DFT results

We ran PBE on HfTiO4 (space group P2_12_12) ((001) plane strained biaxially by -3%) (remark: doubtful) and found that its ΔE vs. the undeformed cell is 21.71 meV/atom.
In the lab, unstrained GeO2 (rutile, P42/mnm) shows a highest zone-centre phonon of 870 cm⁻¹ (single crystal, nonpolarized backscattering Raman). We ran PBE on rutile GeO2 (space group P42/mnm) (+1.5% biaxial strain in the (001) plane) (remark: without LO-TO splitting) and found that its highest Γ-point phonon frequency is 762 cm-1.
We ran LDA on GaSn11 (space group Cm) and found that its volume is 25.4 A^3/atom.
When Ca4Sb2O (space group I4/mmm) (in the unit cell of Ca4As2O) is calculated with PBE (remark: without LO-TO splitting), the highest Γ-point phonon frequency is 410 cm-1.
When MgMnTe2 (space group P-4m2) is calculated with revPBE (remark: not the ground state), the magnetic moment per atom is 1.25 Bohr magnetons per atom.
When Mg2ZnO3 (space group P-3m1) (uniaxial strain ∥ [0001]: -3.6%) is calculated with rigid-ion Morse (force field), the volume is 9.2 A^3/atom.
When Ni3Al4 (space group C2/m) is calculated with WC, the electronic DOS in a window of about ±0.2 eV centered on the Fermi energy is 0.504 states/eV per atom.
We ran RPBE on Ti3Co3Ge2Si (space group P-6) and found that its volume is 13.8 A^3/atom.